[r2SCAN+rVV10 with HSE06 band edges] P-3m1 SnS2(0001) on C2/m As2Te3(001): ΔE_v (film relative to the substrate) = -1.85 eV, ΔE_c (film relative to the substrate) = -0.232 eV
[r2SCAN+rVV10 with HSE06 band edges] NbC(100)/CaO(100) (remark: this method failed a lab check: a barrier's change between two metals on one substrate): φ_Bn = 1.75 eV, φ_Bp = 3.57 eV
[r2SCAN meta-GGA] trigonal intermetallic Tb3Zn2Ga (P-3m1): volume per atom = 22.7 Å³/atom
[r2SCAN+rVV10] Ac(100)/LiF(100) junction: closest atomic contact across the interface = 3.04 angstrom, dipole-induced potential shift at the interface = 1.32 eV
[HSE06+SOC] Hg0.6875Zn0.3125Se0.25Te0.75/Hg0.375Cd0.625Se0.625Te0.375 on CdTe(001) (remark: a layer has next to no gap): ΔE_c (second layer relative to the first layer) = 0.0378 eV, ΔE_v (first layer relative to the second layer) = 0.306 eV, calculated E_g(first layer) = 0.0489 eV, calculated E_g(second layer) = 0.393 eV
[HSE06+SOC] junction between Hg0.375Cd0.625Te and Hg0.375Cd0.625S0.3125Te0.6875 grown on CdTe(110): ΔE_c (second layer relative to the first layer) = -0.379 eV, ΔE_v (first layer relative to the second layer) = 0.123 eV, calculated E_g(first layer) = 0.603 eV, calculated E_g(second layer) = 0.347 eV
[r2SCAN+rVV10] Na(100)/MgO(100) junction, lattice match 2 (remark: this method failed a lab check: work of separation): work of interfacial separation = 0.235 J/m²
[DD-r2SCANH with spin-orbit coupling] tetragonal Na5Mg6Zn4Al5S20 (I-4): calculated energy band gap = 5.17 eV
[derived from HSE06 and from an estimate of the branch point (r2SCAN)] monoclinic Tl2Ge2O7 (P21/c): shifted charge neutrality level (CNL) relative to the CBM = 1.170 eV
[r2SCAN with HSE06 band edges] interface between Re and a-Al2O3 (remark: a learned potential made the glass; doubtful): φ_Bp = 4.01 eV
[r2SCAN meta-GGA] corundum-type In2O3: volume per atom = 12.8 Å³/atom; vs lab value: volume 12.61 Å³/atom (diffraction)
[r2SCAN+rVV10] P63mc ZnO(10-10) on P2/c ScNbO4(010): work of interfacial separation = 1.80 J/m², closest atomic contact across the interface = 1.98 angstrom, dipole-induced potential shift at the interface = 0.165 eV
[r2SCAN+rVV10] WN(10-10)/CaSe(100) junction (remark: this method failed a lab check: work of separation): work of interfacial separation = 0.635 J/m²
[r2SCAN+rVV10] GaSb(110)/Ba4Ta2O9(0001) junction, lattice match 2: work of interfacial separation = 0.451 J/m², closest atomic contact across the interface = 2.03 angstrom, dipole-induced potential shift at the interface = 2.16 eV
[r2SCAN+rVV10] CrO2(110)/NbB2(10-11) junction: work of interfacial separation = 2.15 J/m², closest atomic contact across the interface = 1.37 angstrom, Φ(film) − Φ(substrate) = 1.65 eV
[r2SCAN with HSE06 band edges] Ga2AsSb(110) with a Ti5Si3 overlayer (remark: this method failed a lab check: a barrier's change between two contacts on one III–V crystal; this method failed a lab check: a barrier's change between two nitrides or other such compounds on Si or Ge): φ_Bn = 0.0709 eV, φ_Bp = 0.341 eV
[r2SCAN meta-GGA] BaHf on amorphous HfSiO4 (remark: a learned potential made the glass; this method failed a lab check: effective work function on HfO₂): effective work function = 3.59 eV
[r2SCAN meta-GGA] rhombohedral InAlO2 (indium aluminum oxide) (R-3m): shear modulus = 101 GPa, E = 253 GPa
[r2SCAN+rVV10 with HSE06 band edges] AlSb(111)B/ZnGeO3(0001) interface: ΔE_v (film relative to the substrate) = 3.74 eV, ΔE_c (film relative to the substrate) = 0.829 eV
[r2SCAN meta-GGA] InAs(001) with a TiAl overlayer: interfacial energy γ = 0.315 J/m²
[r2SCAN meta-GGA] orthorhombic DyScRu4Si2C2 (Amm2): volume per atom = 14.5 Å³/atom
[r2SCAN+rVV10 with HSE06 band edges] Fm-3m PbF2(110) on P21/m HfS3(001): ΔE_v (film relative to the substrate) = -0.549 eV, ΔE_c (film relative to the substrate) = 2.94 eV
[r2SCAN+rVV10 with HSE06 band edges] BaSe(100)/PbS(100) interface: ΔE_v (film relative to the substrate) = -1.03 eV, ΔE_c (film relative to the substrate) = 1.19 eV
[DFT (PBEsol)] antiferrodistortive SrTiO3: volume per atom = 11.8 Å³/atom; vs lab value: volume 11.84 Å³/atom (diffraction)
[r2SCAN+rVV10] monoclinic BeB12N2 (C2/c): magnetic moment = 0.00 Bohr magnetons per atom
[r2SCAN+rVV10] BeO(10-10)/Cs2O(0001) junction, lattice match 2: work of interfacial separation = 0.263 J/m², closest atomic contact across the interface = 3.22 angstrom, dipole-induced potential shift at the interface = 0.428 eV
[r2SCAN+rVV10 with HSE06 band edges] BaO(100)/BaSrTi2O6(110) [perovskite (100)] interface: ΔE_v (film relative to the substrate) = 0.129 eV, ΔE_c (film relative to the substrate) = 0.0510 eV
[r2SCAN+rVV10] BaF2(110)/LuPO4(100) junction: work of interfacial separation = 0.924 J/m², closest atomic contact across the interface = 2.12 angstrom, dipole-induced potential shift at the interface = -2.34 eV
[r2SCAN+rVV10 with HSE06 band edges] MgI2(0001)/SrZn2As2(0001) interface, lattice match 2: ΔE_v (film relative to the substrate) = -2.35 eV, ΔE_c (film relative to the substrate) = 0.704 eV
[r2SCAN with HSE06 band edges] interface between BaTl and a-HfO2 (remark: a learned potential made the glass; doubtful): φ_Bp = 4.61 eV
[r2SCAN+rVV10] I-42d CdSiAs2(110) on P-4m2 Si3Ge(210) [diamond structure (310)]: work of interfacial separation = 1.80 J/m², closest atomic contact across the interface = 2.35 angstrom, dipole-induced potential shift at the interface = -0.274 eV
[HSE06+SOC] In0.625Ga0.375As/InAs on GaSb(110): ΔE_c (second layer relative to the first layer) = 0.0890 eV, ΔE_v (first layer relative to the second layer) = 0.105 eV, calculated E_g(first layer) = 0.0594 eV, calculated E_g(second layer) = 0.253 eV